{"formula": "Cd2SSe", "sg": "R-3m", "xc": "rev-vdW-DF2", "volume per atom [Å³ per atom]": 22}
{"formula": "InAlSb2", "sg": "F-43m", "xc": "PET-MAD-S 1.6 (machine-learned potential)", "volume per atom [Å³ per atom]": 32}
{"formula": "Si3As4", "sg": "P63/m", "xc": "GGA-PBE", "volume per atom [Å³ per atom]": 25}
{"formula": "Fe2PtNi", "sg": "R-3m", "xc": "SevenNet-0 (machine-learned potential)", "volume per atom [Å³ per atom]": 13}
{"formula": "zinc-blende GaAs", "sg": "F-43m", "xc": "TPSS", "volume per atom [Å³ per atom]": 23, "measured": "volume 22.59 Å³/atom (diffraction)"}
{"formula": "Ge2Si3", "sg": "R-3m", "xc": "r²SCAN", "volume per atom [Å³ per atom]": 21}
{"formula": "2H-barium manganite", "sg": "P63/mmc", "xc": "PET-OMat-S (machine-learned potential)", "remark": "not the ground state", "volume per atom [Å³ per atom]": 14, "measured": "volume 13.54 Å³/atom (diffraction)"}
{"formula": "TaNbO4", "sg": "Cmmm", "xc": "SevenNet-0 (machine-learned potential)", "volume per atom [Å³ per atom]": 12}